{"formula": "silver subfluoride (Ag2F)", "sg": "P-3m1, no. 164", "case": "(11-20) facet, 7.4 Å slab", "measured": "bulk Ag2F (P-3m1): band gap 0 eV (a metal, no gap)", "xc": "DFT-r2SCAN", "calculated band gap [eV]": 0.0}
{"formula": "ZnCuPt2", "sg": "Fm-3m, no. 225", "xc": "DFT-PBE", "calculated band gap [eV]": 0.0}
{"formula": "WMo2Se3Te3", "sg": "Cm, no. 8", "xc": "r2SCAN+D3(BJ)", "calculated band gap [eV]": 0.9}
{"formula": "MoSi2-type Hf2Cu", "sg": "I4/mmm", "case": "(110) surface, 8.8 Å film", "xc": "DFT-PBE", "calculated band gap [eV]": 0.0}